{"formula": "Li₄SSe", "sg": "P4/mmm", "xc": "vdW-DF2", "remark": "doubtful: it includes the strain energy of another functional's geometry", "heat of formation [eV/atom]": -1.50}
{"formula": "Co3NiCu2", "sg": "P-6m2", "case": "(11-20) surface, 6.2 Å film", "xc": "DFT (PBEsol)", "net magnetization [μB/atom]": 0.94}
{"formula": "MnCsF₄", "sg": "P4/n", "xc": "hybrid DFT (HSE06)", "calculated width of the largest electronic gap close to E_F [eV]": 4.061, "calculated energy separation between the highest filled and lowest empty states [eV]": 4.061, "maximum local spin moment [μB]": 3.455, "measured": "ordered moment = 4 μB (for Mn, 2.2 K, neutron powder diffraction)"}
{"formula": "W₅Nb₂Ta₃", "sg": "P2/m", "xc": "OFR2", "N(E) within ~0.4 eV of E_F [states/eV per atom]": 0.793}
{"formula": "NbEuNaKO₅(100) surface", "sg": "P4/nmm", "case": "11.3-Å-thick slab", "xc": "HSEsol", "net magnetization [μB/atom]": 0.67}
{"formula": "AlPt₅Mg₄", "sg": "P4/mmm", "case": "neutral Mg-on-Pt antisite (site 1 of 3), 40-atom cell, chemical potentials of the pure elements", "xc": "PET-OMat-S (machine-learned potential)", "defect formation enthalpy ΔH_f [eV]": 1.59}
{"formula": "Ag₂Te₂Se", "sg": "P1̄", "case": "Pb atom occupying an Ag lattice site (next to 3 Ag and 5 Te), 1 out of 12", "xc": "DFT (PBEsol)", "calculated energy separation between the highest filled and lowest empty states [eV]": 0.000}
{"formula": "NiMgSi(100) surface", "sg": "P4/nmm", "case": "5.8-Å-thick slab", "xc": "DFT (PBEsol)", "remark": "doubtful", "N(E) within ~0.2 eV of E_F [states/eV per atom]": 0.582}
{"formula": "In₆P₅As", "sg": "P4̄m2", "case": "C atom occupying a P lattice site (site 2 of 3), 1 out of 10", "xc": "DFT (r2SCAN)", "unit-cell edge length a [Å]": 4.149, "lattice parameter c [Å]": 17.62, "average of the 4 shortest interatomic distances from the doping site [Å]": 2.227, "volume change per atom [%]": -3.533}
{"formula": "Ba5Ga", "sg": "P4/mmm", "case": "(110) surface, 8.8 Å film", "xc": "DFT (r2SCAN)", "electron work function [eV]": 2.39}
{"formula": "ZrRhP", "sg": "Pnma", "case": "Fe substituting for Rh, 1 in 8", "xc": "TM", "N(E) within ~0.4 eV of E_F [states/eV per atom]": 0.376}
{"formula": "MoTiS₂Se₂", "sg": "P3m1", "case": "neutral Mo vacancy, 24-site supercell", "xc": "rVV10", "remark": "doubtful: the cell, or its vacuum, may be too small for this result", "N(E) within ~0.4 eV of E_F [states/eV per atom]": 0.524}
{"formula": "Ga₅IrU", "sg": "P4/mmm", "case": "neutral Ir vacancy, 28-site supercell", "xc": "DFT (PBEsol)", "remark": "doubtful: the cells may be in different spin or electronic states, so their differences needn't come from the stated change", "N(E) within ~0.4 eV of E_F [states/eV per atom]": 0.798, "total spin moment per cell [μB]": 0.253}
{"formula": "B19 RhMo(100) surface", "sg": "Pmma", "case": "13.1-Å-thick slab", "xc": "hybrid DFT (HSE06)", "calculated VBM–CBM gap [eV]": 0.00, "measured": "bulk RhMo (phase not stated): band gap = 0 eV (a metal, no gap)"}
{"formula": "MnTiF6", "sg": "Fm-3m", "case": "(001) surface, 11.9 Å film", "xc": "DFT (PBEsol)", "net magnetization [μB/atom]": 0.62}
{"formula": "Bi₂Sb₂STe₅", "sg": "Cm", "case": "neutral S-on-Sb antisite (site 2 of 2), 30-site supercell", "xc": "r2SCAN+D3(BJ)", "remark": "doubtful: the moment doesn't fit the electron count, so bands are partly filled on this k-mesh", "total spin moment per cell [μB]": 0.780, "maximum local spin moment [μB]": 0.120}